We ran LDA on the (11-20) surface of MoN (P63/mmc) (5.7 Å film) and found that its electron work function is 4.69 eV. Measurements on MoN (phase not stated) find a work function of 5.33 eV (capacitor top electrode material).
When a (10$\bar{1}$0)-oriented slab of NiTe (ca. 14 Å thick, outermost tellurium exchanged for sulfur) is calculated with PBEsol, the electron work function is 5.31 eV.
We ran PBE on CoNi$_{2}$Si$_{6}$ (I4/mmm) and found that its mean density of states in a window of roughly ±0.2 eV centred on E$_{F}$ is 0.172 states/eV per atom.
When the HfTiO$_{4}$(001) surface (P2$_{1}$) (t$_{film}$ = 10.1 Å) is calculated with PBEsol, the electron affinity (EA) is 1.79 eV.
When rock-salt ZrN (Fm-3m) is calculated with WC, the theoretical energy gap is 0.00 eV. In the lab, it shows a band gap of 0 eV (a metal, no gap).
We ran PBE on ZrGeSi$_{4}$N$_{8}$ (Pm) (remark: doubtful) and found that its m$_{h}$* (harmonic average over directions) is 1.498 mₑ.
We ran PBEsol on neutral hydrogen at an interstitial site in LiMnO$_{2}$ (Fddd) (32-atom supercell, referenced to the pure elements) and found that its formation energy E$_{f}$ is 1.13 eV.
When TiSnO$_{4}$ (P2$_{1}$/c) is calculated with PBEsol, the volume is 10.3 Å³/atom.
We ran PBE on the zinc-blende SiGe(110) surface (F$\bar{4}$3m) (9.8 Å slab, dangling bonds saturated with H) and found that its ionization energy is 4.47 eV.
We ran r2SCAN+D3(BJ)-ATM on HfZrO$_{4}$ (Pc) and found that its ZrO$_{2}$–HfO$_{2}$ mixing energy (Pca21 endmembers as reference) is 0.025 meV per atom.
When Si3CO8 (C2) is calculated with PBEsol, the volume is 11.7 Å³/atom.
We ran LAK on Ga$_{5}$AlAsSb$_{5}$ (Cm) (remark: doubtful: it includes the strain energy of another functional's geometry) and found that its E$_{f}$ is -0.28 eV per atom.
We ran PBEsol on the (11-20) surface of RuPt (P-6m2) (8.2 Å film) and found that its electron work function is 5.08 eV.
We ran PBEsol on a boron atom occupying a nitrogen lattice site in TiN (sublattice concentration 1/16) and found that its mean density of states in a window of roughly ±0.4 eV centred on E$_{F}$ is 0.396 states/eV per atom.
When a neutral Al vacancy (site 6 of 6) in Al3N2P (P3m1) (36-atom cell, from the pure elements) is calculated with PBE, the formation energy E$_{f}$ is 0.49 eV.
We ran PBE on the orthorhombic SrZrO$_{3}$(100) surface (Pnma) (t$_{film}$ = 8.8 Å) and found that its electron affinity (EA) is 2.21 eV.
We ran PBE on the (100) surface of Y2BiO2 (I4/mmm) (3.9 Å film) and found that its nearest-neighbor distance averaged over all atoms is 2.371 Å, its geometric slab thickness excluding atomic radii is 3.406 Å and its shortest interatomic distance is 2.131 Å.
We ran PBE+D3(BJ) on a sheet of W3S4Se2 (Cm) (4 layers) and found that its nearest-neighbor distance averaged over all atoms is 2.435 Å, its z$_{max}$ − z$_{min}$ of the atomic positions is 21.94 Å and its mean interlayer spacing ⟨d⟩ is 6.208 Å.
We ran PET-OMat-S (machine-learned potential) on the B82-Zr$_{2}$Al(11$\bar{2}$0) surface (t$_{film}$ = 4.9 Å) and found that its surface energy per unit area is 1.50 J m-2.
When the Fe$_{2}$SeTe(100) surface (Pmmn) (t$_{film}$ = 7.8 Å) is calculated with PBEsol, the mean density of states in a window of roughly ±0.2 eV centred on E$_{F}$ is 1.113 states/eV per atom, the electron spin polarization in an energy window around E$_{F}$ is -32.88 % and the largest atomic spin magnetic moment is 1.272 Bohr magnetons.
When the (10-10) surface of NiCdSn2 (P-3m1) (11.0 Å film) is calculated with PET-OMat-S (machine-learned potential), the surface energy per unit area is 0.63 J m-2.
We ran PBEsol on the (11-20) surface of Mg2Zn2S3Se (P3m1) (9.9 Å film) and found that its theoretical energy gap is 2.44 eV.
We ran PBEsol on the (0001) surface of InCu3O2 (R-3m) (13.0 Å film) and found that its electron affinity (EA) is 4.04 eV.
When CdBe4S3Se2 (R3m) is calculated with PBEsol, the volume is 17.2 Å³/atom.
We ran PBE on a 2D slab of HfSSe (P3m1) (2L) (remark: doubtful) and found that its electron affinity (EA) is 5.16 eV.
When a bismuth atom occupying a germanium lattice site (site 1 of 2) in Ge$_{3}$SiO$_{8}$ (Cmmm) (sublattice concentration 1/6) is calculated with rSCAN (remark: doubtful), the theoretical largest gap near E$_{F}$ is 0.534 eV.
We ran r2SCAN on the Ta$_{2}$TiC$_{3}$(001) surface (Immm) (t$_{film}$ = 18.8 Å) and found that its electron work function is 4.02 eV.
When SnGeSi$_{2}$O$_{8}$ (P$\bar{1}$) is calculated with PBEsol, the E$_{f}$ is -2.23 eV per atom.
We ran PBE on InGaAl4N6 (Pm) and found that its GaAl$_{2}$N$_{3}$–InAl$_{2}$N$_{3}$ mixing energy (Pm endmembers as reference) is 10.59 meV per atom.
We ran PBEsol on the (110) surface of PtNiCu2 (Pmm2) (6.3 Å film) and found that its nearest-neighbor distance averaged over all atoms is 2.512 Å, its geometric slab thickness excluding atomic radii is 4.271 Å and its shortest interatomic distance is 2.470 Å.
We ran PBEsol on a neutral N interstitial in Ge3N4 (P31c) (28-atom cell) and found that its maximum host-atom displacement Δr$_{max}$ is 0.579 Å.
When a 2D slab of CdI2-type FeBr$_{2}$ (4L) is calculated with RPBE, the mean density of states in a window of roughly ±0.2 eV centred on E$_{F}$ is 0.857 states/eV per atom, the electron spin polarization in an energy window around E$_{F}$ is -100 % and the largest atomic spin magnetic moment is 3.402 Bohr magnetons.